We ran DFT-HSE06 on FeGe2 [I4/mcm] (at 3 GPa) (remark: doubtful) and found that its volume per atom is 15 Å^3/atom.

When tetragonal AlB4N5 [I-4m2] is calculated with TPSS, the electron effective mass is 0.49 m0.

When tetragonal Ca4AsTe2Cl [I4/mmm] is calculated with DD-r²SCANH, the computed Eg is 2.7 eV.

We ran AM05 on rhombohedral ordered Ba0.2Sr0.8 [R-3m] and found that its ΔEf is 0.0 eV per atom.

We ran r²SCAN+D3(BJ) on rhombohedral As2S2Se [R3m] (remark: doubtful: two programs disagree under rev-vdW-DF2) and found that its harmonic average of the effective mass of holes over crystal directions is 1.201 m0.

When trigonal Sn2PbSi [P3m1] (pressurized to 3 GPa) is calculated with DFT-PBEsol, the average DOS within approximately ±0.2 eV of the Fermi level is 0.193 states/eV per atom.

When monoclinic GdSiO [C2/m] is calculated with DFT-PBEsol, the unit-cell edge length a is 6.573 Å, the lattice constant b is 3.799 Å, the lattice constant c is 8.620 Å, the theoretical density is 6.424 g/cm3, the mean nearest-neighbour distance is 2.306 Å and the β (conventional cell) is 104.7 deg.

When rhombohedral NaAlTe2 [R-3m] is calculated with MACE-MPA-0 (machine-learned potential), the volume per atom is 27 Å^3/atom.

We ran r²SCAN+D3(BJ) on monoclinic TaOI3 [C2/m] and found that its highest Gamma-point phonon wavenumber of the calculated cell is 394.5 cm-1.

We ran DFT-r2SCAN on rhombohedral ThNF [R-3m] (biaxial ε∥ = +1.5%, (0001) plane) and found that its minimum optical phonon frequency ω_min at the Γ point (imaginary modes negative) is 97.32 cm-1.

When trigonal RbScZnCl6 [P312] is calculated with DFT-PBEsol (remark: doubtful), the harmonic average of the effective mass of holes over crystal directions is 3.749 m0.

We ran PET-OMat-S (machine-learned potential) on monoclinic KHClI [Pm] and found that its ΔEf is -1.1 eV per atom.

We ran DFT-HSE06 on tetragonal Cu2ScAlS4 [I-42m] and found that its computed Eg is 2.7 eV.

We ran DFT-r2SCAN on rock-salt SnTe [Fm-3m] (+3% uniaxial strain along [110]) and found that its volume per atom is 33 Å^3/atom. When unstrained SnTe (Fm-3m) is measured, the volume is 31.11 Å³/atom (diffraction).

We ran DFT-HSE06 on tetragonal CaCo2SiGe [I4mm] and found that its average DOS within approximately ±0.2 eV of the Fermi level is 0.216 states/eV per atom, its modulus of rigidity (Hill average) is 84.92 GPa, its Young's modulus (Voigt–Reuss–Hill average) is 203.1 GPa, its elastic modulus C11 is 254.4 GPa, its elastic modulus C12 is 53.22 GPa and its elastic modulus C13 is 62.17 GPa.

We ran DFT (LDA) on orthorhombic Cs2SbF5 [Cmcm] and found that its volume per atom is 20 Å^3/atom.